formula & space group & case & experiment & method & theoretical width of the largest electronic gap close to E_F [eV] & theoretical HOMO-LUMO energy gap ΔE_HL [eV] \\
\hline
Mo1 S4 W1 & P-3m1, No. 164 & - & Mo1 S4 W1 (alloy, P63/mmc): band gap = 1.4 eV (photoluminescence at ambient conditions) & r2SCAN+D3(BJ) & 0.962 & 0.962 \\
w-AlN & - & - & band gap = 6.28 eV & r2SCAN+D4 & 4.950 & 4.950 \\
Ge2PBr & - & sheet & - & r2SCAN meta-GGA & 1.397 & 1.397 \\
Sc2InAlO6 & R3 & neutral H interstitial, 40-atom cell & - & r2SCAN meta-GGA & 3.963 & 0.000 \\
Al8 As7 Sb1 & Pm, No. 6 & neutral H at an interstitial site, simulation box of 32 atoms & - & TPSS & 1.359 & 0.000 \\
Al1 P1 & Imm2, No. 44 & ε_biaxial = +0.8%, strain plane (110) & unstrained Al1 P1 (F-43m): band gap = 2.45 eV (300 K) & GGA-PBE & 1.579 & 1.579 \\
Pb3SnS4 & P4/mmm & neutral S vacancy (next to 5 Pb and 1 Sn), 32-atom cell & - & PBE0 & 0.629 & 0.629 \\
chalcopyrite AgInTe₂ & - & neutral Te vacancy, simulation box of 32 atoms & undoped AgInTe2 (I-42d): band gap = 0.95 eV (photoconductivity) & r2SCAN meta-GGA & 0.700 & 0.700 \\
quartz-type GeO₂ & - & neutral O vacancy, simulation box of 27 atoms & undoped GeO2 (hexagonal, quartz type, P3121): band gap = 6.6 eV & HSE06@PBE & 4.616 & 4.616 \\
Al1 As1 & Imm2, No. 44 & neutral As antisite on the Al site, biaxial ε_∥ = -1.6% on (110), 32 atoms/cell & undoped Al1 As1 (F-43m): band gap = 2.16 eV (298 K) & HSE06@PBE & 0.622 & 0.604 \\
Al1 As6 Ga4 In1 & Cm, No. 8 & - & - & DFT-LDA & 0.463 & 0.463 \\
TaNbO5 & Pmm2 & neutral Nb-on-Ta antisite, 28-atom cell & - & PBE0@PBE & 4.684 & 4.684 \\